Calculated properties

PBE+D3(BJ) gives Cu<sub>3</sub>SbS<sub>4</sub> (R3m) (P = 1.5 GPa) a cell volume per atom of 19.1 Å³/atom. As measured, Cu3SbS4 (I-42m) at ambient pressure has a volume of 19.49 Å³/atom (diffraction). rVV10 predicts that CsCl-type LiHg (uniaxial strain ∥ [110]: +1.5%) has a cell volume per atom of 19.1 Å³/atom. In the lab, unstrained LiHg (Pm-3m) shows a volume of 17.76 Å³/atom (diffraction). MACE-MPA-0 (machine-learned potential) predicts that NiIr (P4/mmm) has a cell volume per atom of 12.8 Å³/atom. rev-vdW-DF2 predicts that HgTlAsCl (P3m1) (P = 2 GPa) has a cell volume per atom of 29.3 Å³/atom. GGA-PBEsol gives LiLaSnP<sub>2</sub> (Pmmm) a cell volume per atom of 20.4 Å³/atom. MACE-MPA-0 (machine-learned potential) predicts that Fe<sub>2</sub>CoNi (Cmmm) has a cell volume per atom of 11.5 Å³/atom. GGA-PBE predicts that AgCrS2 (R3m) has a cell volume per atom of 18.4 Å³/atom. Experimentally, it has a volume of 18.11 Å³/atom (diffraction). vdW-DF gives Li2 Mo1 O6 Ti1 (#123) a cell volume per atom of 11.8 Å³/atom. PBEsol+D3(BJ) gives Cd<sub>2</sub>HgTe<sub>3</sub> (Imm2) a cell volume per atom of 33.1 Å³/atom. GGA-PBEsol predicts that NaFeO<sub>2</sub> (C2/m) has a cell volume per atom of 10.5 Å³/atom. Measurements on NaFeO2 (Pna21) find a volume of 13.60 Å³/atom (diffraction). GGA-PBE gives CdZnS<sub>2</sub> (P-4m2) a cell volume per atom of 23.0 Å³/atom. GGA-PBEsol predicts that PtNi<sub>3</sub>Si<sub>4</sub> (P4/mmm) has a cell volume per atom of 11.8 Å³/atom. Vashishta (force field) predicts that SiO<sub>2</sub> (P6<sub>3</sub>22) ((10-10)-plane biaxial strain: +2.4%) has a cell volume per atom of 15.7 Å³/atom. When unstrained SiO2 (P3221) is measured, the volume is 12.55 Å³/atom (diffraction). GGA-PBE gives AlZrTaC3 (C2) a cell volume per atom of 11.4 Å³/atom. PET-OMAD-S (machine-learned potential) gives Mg<sub>5</sub>Se<sub>4</sub>Te (I-4m2) a cell volume per atom of 27.5 Å³/atom. PBE+D3(BJ) gives Pt<sub>4</sub>S<sub>3</sub>Se<sub>2</sub>Te<sub>3</sub> (P3m1) a cell volume per atom of 20.6 Å³/atom.